DFT (PBE) gives InAl2GaPAs3 (Pm) an effective mass of electrons of 0.07 m₀.
DFT (PBE) predicts that MoP (molybdenum phosphide) (P63/mmc) (remark: doubtful: it includes the strain energy of another functional's geometry) has a formation energy per atom of -0.65 eV/atom.
SevenNet-l3i5 (machine-learned potential) gives hcp aluminum a mean atomic volume of 16.5 Å³/atom. When Al (Fm-3m) is measured, the volume is 16.60 Å³/atom (diffraction).
r2SCAN+D3(BJ)-ATM gives Hf3ZrS5Se3 (Cm) (+1% biaxial strain in the (100) plane) a hole effective mass (harmonic mean over directions) of 0.317 m₀, an E_strained − E_unstrained of 2.345 meV per atom and an average in-plane stress (tensile positive) of 1.549 GPa.
DFT (PBEsol) gives Li2IrO3 (C2/m) a distance from oxygen to the closest atom in its first coordination shell of 1.790 angstrom and a distance from O to its farthest first-shell neighbor of 2.319 angstrom.
DFT (PBE) gives HoFe2Ni4Al6 (Immm) a mean atomic volume of 13.8 Å³/atom.
DFT (LDA) gives FeTe2 (iron ditelluride) (P63/mmc) a mean atomic volume of 23.0 Å³/atom. In the lab, FeTe2 (Pnnm) shows a volume of 21.44 Å³/atom (diffraction).
DFT (PBE) predicts that MnVCS (P3m1) (-1.2% biaxial strain in the (0001) plane) has a density of electronic states g(E) within roughly 0.2 eV on either side of the Fermi level of 0.674 states/eV per atom, a spin polarization near EF of 17.57 % and a largest local magnetic moment (spin contribution) of 2.057 μB.
DFT (PBEsol) gives CrNaO2 (R-3m) (at 10 GPa) a magnetization M of 0.74 μB/atom.
DFT (PBE) gives Pb2SeS (P4/mmm) (+2.4% uniaxial strain along [001]) a lattice parameter a of 4.316 angstrom, a cell parameter along the c axis of 6.260 angstrom, a density ρ of 7.483 g/cc, a mean NN distance of 3.052 angstrom, a distance from sulfur to the closest atom in its first coordination shell of 3.052 angstrom and a distance from S to its farthest first-shell neighbor of 3.130 angstrom.
DFT (PBEsol) predicts that Ga8P7As (R3) (+2% biaxial strain in the (0001) plane) has an out-of-plane strain ε⊥ for the (0001) orientation of -1.004 %.
DFT (PBE) predicts that Rb2FBr (P4/mbm) (+1% uniaxial strain along [100]) has a cell parameter along the c axis of 3.934 angstrom, a density ρ of 3.437 g/cc, a mean NN distance of 2.966 angstrom, a distance from fluorine to the closest atom in its first coordination shell of 2.753 angstrom, a distance from F to its farthest first-shell neighbor of 2.753 angstrom and an average transverse strain of -0.130 %.
MACE-MPA-0 (machine-learned potential) predicts that tetrataenite (NiFe) (+2% uniaxial strain along [001]) (remark: without LO-TO splitting) has a highest phonon wavenumber at q = 0 (without LO–TO splitting) of 247 cm^-1.
PBE+D3(BJ) gives NbW2MoS8 (Imm2) a mean atomic volume of 17.6 Å³/atom.
hybrid DFT (HSE06) predicts that GdNiSb (F-43m) has a largest local magnetic moment (spin contribution) of 6.928 μB.
LAK predicts that CsCl-type RuSi (Pm-3m) has a theoretical band gap Eg of 0.00 eV. Experiment gives RuSi (P213) a band gap of 0.26 eV (electrical transport).
PBE+D3(BJ) gives CdI2-type hafnium diselenide (+1.2% shear strain between [11-20] and [0001]) a mean NN distance of 2.668 angstrom, a distance from selenium to the closest atom in its first coordination shell of 2.668 angstrom and a distance from Se to its farthest first-shell neighbor of 2.670 angstrom.
DFT (LDA) gives InCuNiSn (Pmn21) a density of electronic states g(E) within roughly 0.2 eV on either side of the Fermi level of 0.336 states/eV per atom.
DFT (PBEsol) predicts that TiSiO4 (Cmmm) has a hole effective mass (harmonic mean over directions) of 1.778 m₀, a Hill shear modulus of 149.7 GPa, an E_Hill of 375.9 GPa, a polycrystalline Poisson's ratio ν (Hill average) of 0.256 and an isotropic aggregate VP of 10.36 km s⁻¹.
rigid-ion Morse (force field) predicts that ordered Mg0.4Zn0.6O (Cm) (+1.5% uniaxial strain along [100], other dimensions held) has an E_strained − E_unstrained of 1.815 meV per atom and a uniaxial stress (tension positive) of 3.269 GPa.
MACE-MPA-0 (machine-learned potential) gives Na2AgSn (P63/mmc) a formation energy per atom of -0.16 eV/atom.
DFT (PBEsol) gives HfNb2VO8 (Cmmm) (-0.8% uniaxial strain along [001]) a magnetization M of 0.22 μB/atom.
EAM (force field) predicts that MoAg6 (Fm-3m) (-1.5% uniaxial strain along [111]) has a mean atomic volume of 18.9 Å³/atom.
DFT (PBE) gives LaVBi3 (Pbcm) a formation energy per atom of -0.35 eV/atom.
MACE-MPA-0 (machine-learned potential) gives TaC (tantalum monocarbide) (P63/mmc) a bulk modulus K of 284 GPa. Measurements on TaC (Fm-3m) find a bulk modulus of 330 GPa.
DFT (PBE) predicts that LaFe2B2 (Fddd) has a largest local magnetic moment (spin contribution) of 0.030 μB.
PBEsol+D3(BJ) predicts that ordered AlSe0.5S0.5 (R3m) has a formation energy per atom of -0.77 eV/atom.
EAM (force field) predicts that FeNi9 (P-6m2) has a mean atomic volume of 11.0 Å³/atom.
PW91 predicts that IrCoNiAl (F-43m) (remark: doubtful: it includes the strain energy of another functional's geometry) has a formation energy per atom of -0.31 eV/atom.
DFT (PBEsol) predicts that CoPd3GeSi3 (Pm) (+2% biaxial strain in the (001) plane) has a distance from Ge to its farthest first-shell neighbor of 2.560 angstrom and an out-of-plane strain ε⊥ for the (001) orientation of -2.057 %.
DFT (PBEsol) gives Pb2ZrTiO6 (Pmm2) a lattice parameter a of 4.008 angstrom, a unit-cell parameter b of 7.934 angstrom, a cell parameter along the c axis of 4.274 angstrom, a density ρ of 7.937 g/cc, a mean NN distance of 2.033 angstrom and a minimum Pb–neighbor distance d_min of 2.469 angstrom.
DFT (PBE) gives Ta2TiC3 (P-3m1) a density of electronic states g(E) within roughly 0.2 eV on either side of the Fermi level of 0.315 states/eV per atom.